r²SCAN predicts that Na4CaSI4 in I4/mmm has a calculated energy gap of 3.70 eV.
r²SCAN predicts that HfCaO in P3m1 (NM calculation) has a calculated energy gap of 0.00 eV.
HSE06 predicts that BeNa₂B₂O₅ in P2₁ has a calculated energy gap of 5.29 eV.
HSE06 predicts that orthorhombic antiperovskite Ba₃SiO has a calculated energy gap of 0.60 eV. In experiments on Ba3SiO (Pnma), the band gap is 0.62 eV (orthorhombic inverse perovskite, ceramic, 300 K, diffuse reflectance).
r2SCAN+rVV10 predicts that WTiZrS₇ in P1 has a calculated energy gap of 0.00 eV.
r2SCAN+rVV10 predicts that TaAs in I41md has a calculated energy gap of 0.00 eV.
r²SCAN gives MoFePt2 in I4/mmm a calculated energy gap of 0.00 eV.
HSE06 predicts that CuAs₂ in P2₁/c has a calculated energy gap of 1.13 eV.
r²SCAN gives VLa₆N in P4/nmm a calculated energy gap of 0.00 eV.
r²SCAN predicts that Sn₅Cr₃Y₂ in Cmcm has a calculated energy gap of 0.00 eV.
r2SCAN+rVV10 predicts that TaC₂O₆ in Pbam has a calculated energy gap of 3.40 eV.
HSE06 predicts that CrNbLiB₆ in P6₃/mmc has a calculated energy gap of 0.00 eV.
HSE06 predicts that RuZnY₂O₆ in P2₁/m has a calculated energy gap of 1.68 eV.
HSE06 predicts that Tl6Si2O7 in P-3 has a calculated energy gap of 2.18 eV.
r2SCAN+rVV10 predicts that AgCu₅P₂ in P31m has a calculated energy gap of 0.00 eV.
HSE06 gives monoclinic WO₂ in P2₁/c a calculated energy gap of 0.00 eV.
r2SCAN+rVV10 gives CuPI₅ in P2₁ a calculated energy gap of 0.00 eV.
HSE06 gives Cs2ErInBr4Cl2 in P21/c (remark: 4f levels left out) a calculated energy gap of 4.05 eV.
r2SCAN+rVV10 gives Sn(OH)Br in P21/m a calculated energy gap of 2.75 eV.
HSE06 gives ClF in Cmc2₁ a calculated energy gap of 3.80 eV.
r²SCAN predicts that VErGe in P4/nmm (remark: 4f levels left out) has a calculated energy gap of 0.00 eV.
HSE06 predicts that BeMgTe₂ in Pna2₁ has a calculated energy gap of 3.26 eV.
HSE06 gives SnMgN₂ in R-3m a calculated energy gap of 3.09 eV. When SnMgN2 (alloy, Fm-3m) is measured, the band gap is 2.3 eV.
r2SCAN+rVV10 predicts that ZnIn2SnSb4 in I-4 (remark: without spin-orbit coupling) has a calculated energy gap of 0.10 eV.
HSE06 gives Be₄SiN₄ in P-43m a calculated energy gap of 4.46 eV.
r2SCAN+rVV10 predicts that Bi₃Ni₃Ti₂ in Cmcm has a calculated energy gap of 0.00 eV.
r2SCAN+U gives FeKO₂ in I-42d a calculated energy gap of 3.44 eV.
HSE06 gives SiSe₂ in I-42d a calculated energy gap of 3.40 eV. Measurements on SiSe2 (phase not stated) find a band gap of 2.4 eV.
r²SCAN gives FeCaN₂ in P2₁/c a calculated energy gap of 0.00 eV.
r2SCAN+U predicts that Co₃Y₄IO₁₄ in R-3m has a calculated energy gap of 0.80 eV.
HSE06 gives rutile-type ZrO₂ in P4₂/mnm a calculated energy gap of 5.21 eV. In experiments on ZrO2 (phase not stated), the band gap is 5.8 eV (indirect).
HSE06 predicts that BeSiO₃ in R-3c has a calculated energy gap of 8.12 eV.